S (C2/c): theory against experiment

Density. Calculations give 2.206 g/cm³ with rev-vdW-DF2 and 1.966 g/cm³ with HSE06+D3. Experiment gives 2.103 g/cm³ (S10, 163 K).

Volume. Calculations give 26.2 Å³/atom with SevenNet-0+D3(BJ) (machine-learned potential), 21.64 Å³/atom with LDA, 27.06 Å³/atom with HSE06+D3, 24.13 Å³/atom with rev-vdW-DF2, 21.43 Å³/atom with PBEsol+D3(BJ) and 24.53 Å³/atom with r2SCAN+D3(BJ). Experiment gives 25.31 Å³/atom (163 K, diffraction) and 24.55 Å³/atom (163 K, diffraction).